{"compound": "FeSi-type ruthenium monosilicide", "space_group": "P2₁3", "method": "RPBE", "computed smallest direct gap [eV]": 0.320, "experimental value": "band gap = 0.26 eV (electrical transport)"}
{"compound": "ordered ZnSe₀.₈Te₀.₂", "space_group": "I4̄m2", "method": "HSE", "computed smallest direct gap [eV]": 1.952}
{"compound": "MgAlSe₂I", "space_group": "P2/m", "system": "+3.6% shear strain between [001] and [010]", "method": "GW (G0W0 from PBEsol)", "computed smallest direct gap [eV]": 2.447}
{"compound": "Rb₂BaZnF₆", "space_group": "P4/mmm", "method": "LDA", "computed smallest direct gap [eV]": 3.709}
{"compound": "β-hafnium molybdate", "space_group": "C2/c", "system": "+1% biaxial strain in the (001) plane", "method": "GGA-PBE", "computed smallest direct gap [eV]": 2.913}
{"compound": "Sc₂AlIn₃N₆", "space_group": "C2/m", "system": "+2.25% shear strain between [100] and [010]", "method": "r²SCAN", "computed smallest direct gap [eV]": 2.803}
{"compound": "ScZnAlC₂", "space_group": "P4̄m2", "system": "at 12 GPa", "method": "HSE", "computed smallest direct gap [eV]": 1.339}
{"compound": "BaSrTi2O6", "space_group": "P4/mmm", "system": "at 6 GPa", "method": "HSEsol", "computed smallest direct gap [eV]": 3.282, "experimental value": "BaSrTi2O6 (alloy, Pm-3m): smallest direct gap = 3.96 eV (film, optical transmittance)"}
{"compound": "ordered In₀.₇₅Ga₀.₂₅S", "space_group": "P3m1", "system": "on the lattice of In3GaSe4", "method": "PBEsol+D3", "computed smallest direct gap [eV]": 0.365}
{"compound": "Sb₄S₃SeTe₂", "system": "2D sheet", "method": "SCAN", "computed smallest direct gap [eV]": 1.089}
{"compound": "Ge₂SbSe₂I₃", "space_group": "Cmcm", "method": "HSE06@PBE", "computed smallest direct gap [eV]": 1.512}
{"compound": "Al₅Sb₃Bi₂", "space_group": "R3m", "method": "GGA-PBE", "computed smallest direct gap [eV]": 0.334}
{"compound": "sulfur (S)", "space_group": "P3₁21", "system": "+2.4% biaxial strain in the (11-20) plane", "method": "HSE06@PBE", "computed smallest direct gap [eV]": 2.751}
{"compound": "Y₂SiWO₈", "space_group": "I4̄", "method": "SCAN", "computed smallest direct gap [eV]": 3.365}
{"compound": "h-boron nitride", "system": "+2% uniaxial strain along [11-20]", "method": "GW (G0W0 from PBE)", "computed smallest direct gap [eV]": 5.039, "experimental value": "BN (hexagonal (h-BN), P63/mmc): smallest direct gap = 6.4 eV (film, 300 K, photocurrent spectroscopy)"}
{"compound": "Sr₂LaNbO₆", "space_group": "Pmm2", "method": "TPSS", "computed smallest direct gap [eV]": 2.875}